Computed values

Task: estimate the DFT (PBEsol) result for a two-dimensional structure of WSTe (remark: doubtful).
Answer: VBM depth below vacuum 4.41 eV

Q: What does DFT (PBE) give for spinel MgIn2S4?
A: The calculated minimum vertical band gap is 1.857 eV.

Q: What does PBEsol+D3(BJ) give for HgCd2SeTe2 [I-4m2, tetragonal] (on the lattice of HgZn2SeTe2)?
A: The calculated minimum vertical band gap is 0.448 eV.

Q: What does DFT (PBE) give for SnCO4 [Cc, monoclinic] (remark: doubtful)?
A: The directional harmonic mean hole mass ⟨1/m_h*⟩⁻¹ is 5.091 m₀.

Q: What does RPBE give for ordered VSi0.5Ge1.5 [Amm2, orthorhombic]?
A: The DOS within ~0.2 eV of E_F is 0.464 states/eV per atom.

Q: What does DFT (PBEsol) give for Ba2TiSnO6 [Amm2, orthorhombic]?
A: The a-axis lattice constant is 8.055 Å, the unit-cell edge length b is 5.774 Å, the unit-cell parameter c is 5.795 Å, the D_calc is 6.620 g cm⁻³ and the mean nearest-neighbor separation is 2.125 Å.

Q: What does DFT (PBE) give for HfV2O6 [C222, orthorhombic] (-3% biaxial strain in the (100) plane)?
A: The distance from oxygen to the furthest atom in its first coordination sphere is 1.940 Å and the strain perpendicular to the (100) plane is 4.038 %.

Q: What does PET-OMAD-S (machine-learned potential) give for ordered Ta0.4Nb0.6C [R-3m, rhombohedral]?
A: The lowest zone-center optical phonon frequency (negative if imaginary) is 74.56 cm^-1.

Task: estimate the DFT (PBEsol) result for CsKMgSe2 [P-4m2, tetragonal].
Answer: electron effective mass 0.29 m₀

Task: estimate the DFT (r2SCAN) result for SnSi11 [Pmm2, orthorhombic] (on the lattice of GeSi11).
Answer: mean nearest-neighbor separation 2.339 Å and Sn-site bond length averaged over the 4 nearest neighbours 2.516 Å

Q: What does DFT (PBEsol) give for CaPbTi2O6 [P4/mmm, tetragonal]?
A: The average volume per atom is 11.7 Å^3/atom.

Q: What does DFT (PBE) give for Ni2B [I4/mcm] (-1% biaxial strain in the (100) plane) (remark: doubtful)?
A: The strain perpendicular to the (100) plane is 0.969 %.

Task: estimate the DFT (PBE) result for Mg3Zn2CdS3Se3 [P31m, trigonal] (-2.4% uniaxial strain along [0001]).
Answer: calculated band gap 1.87 eV

Q: What does DFT (PBEsol) give for ordered Cd0.25Zn0.75Te [P3m1, trigonal] (+2.4% biaxial strain in the (0001) plane)?
A: The strain perpendicular to the (0001) plane is -1.396 %.

Q: What does HSE06+D4 give for In2GaPAs2 [Cm] (+2% biaxial strain in the (001) plane) (remark: doubtful: the step to a band edge, which was taken from another method's bands, may not hold here)?
A: The calculated band gap is 0.64 eV.

Task: estimate the PET-OMat-S (machine-learned potential) result for SrTi2GeO6 [P4/mmm].
Answer: average volume per atom 12.0 Å^3/atom

Task: estimate the r2SCAN+D3(BJ) result for In2Ga2SSe3 [P3m1, trigonal] (+2% biaxial strain in the (0001) plane).
Answer: strain perpendicular to the (0001) plane -1.493 %

Q: What does GFN1-xTB (tight binding) give for ZrWSSe3 [P3m1]?
A: The average volume per atom is 20.8 Å^3/atom.

Q: What does DFT (PBE) give for LaFe2P2 [I4/mmm, tetragonal]?
A: The DOS within ~0.2 eV of E_F is 0.750 states/eV per atom.

Task: estimate the DFT (r2SCAN) result for a two-dimensional structure of CoBr2 (on the lattice of CoCl2).
Answer: maximum local spin moment 2.565 μ_B

Q: What does DFT (PBEsol) give for Pt2GaSb [Pmn21, orthorhombic] (-1.2% biaxial strain in the (001) plane)?
A: The DOS within ~0.2 eV of E_F is 0.264 states/eV per atom, the total energy per atom referenced to zero strain is 3.249 meV/atom and the half-trace of the in-plane stress tensor (compression negative) is -2.395 GPa.

Q: What does r2SCAN+D3(BJ) give for InAlSb2 [P-4m2]?
A: The calculated band gap is 1.03 eV.

Q: What does DFT (PBE) give for spinel Co2SiO4 (+3% biaxial strain in the (001) plane, other dimensions held)?
A: The mean nearest-neighbor separation is 1.804 Å, the min. Si–1NN distance is 1.682 Å and the distance from silicon to the furthest atom in its first coordination sphere is 1.682 Å.

Q: What does r2SCAN+rVV10 give for NbPt3S6Se2 [P2/m, monoclinic] (remark: doubtful)?
A: The DOS within ~0.4 eV of E_F is 0.332 states/eV per atom.

Task: estimate the PW91 result for ZnSnO3 [R3c, rhombohedral] (-1.2% biaxial strain in the (0001) plane).
Answer: directional harmonic mean hole mass ⟨1/m_h*⟩⁻¹ 2.025 m₀

Q: What does rev-vdW-DF2 give for Zr3Ta3Sn4 [Amm2, orthorhombic] (on the lattice of Zr3Ta3Pb4)?
A: The DOS within ~0.2 eV of E_F is 0.509 states/eV per atom.

Task: estimate the DFT (PBEsol) result for TaNbCN [R3m, rhombohedral].
Answer: average volume per atom 10.8 Å^3/atom

Q: What does DFT (r2SCAN) give for ordered ZnSe0.6Te0.4 [Imm2, orthorhombic] (+2% uniaxial strain along [001], other dimensions held)?
A: The electron effective mass is 0.11 m₀.

Q: What does DFT (r2SCAN) give for a sheet of SnPt2S2Te3Se (+2.4% uniaxial strain along a shortest lattice vector)?
A: The total energy per atom referenced to zero strain is 5.132 meV/atom and the 2D uniaxial stress σ (positive in tension) is 1.653 N/m.

Q: What does DFT (PBE) give for CdSnO3 [Pnma]?
A: The D_calc is 7.310 g cm⁻³, the mean nearest-neighbor separation is 2.134 Å, the a-axis lattice constant is 5.675 Å, the unit-cell edge length b is 8.037 Å, the unit-cell parameter c is 5.560 Å and the minimum Sn–neighbor distance d_min is 2.086 Å.
Experiment gives CdSnO3 (Pnma) a density of 7.615 g/cm³ (perovskite type, X-ray cell volume) and a = 5.577, b = 7.874, c = 5.458 Å (single crystal, 300 K, on the paper's own axes).

Task: estimate the PET-OMat-S (machine-learned potential) result for ordered Zr0.5Ti0.5Si [Pmc21, orthorhombic] (-1% uniaxial strain along [001]).
Answer: average volume per atom 16.4 Å^3/atom

Q: What does DFT (PBE) give for ordered In0.5Ga0.5N [Cm, monoclinic] (+3% uniaxial strain along [100], other dimensions held)?
A: The mean nearest-neighbor separation is 2.041 Å, the min. In–1NN distance is 2.150 Å and the distance from indium to the furthest atom in its first coordination sphere is 2.216 Å.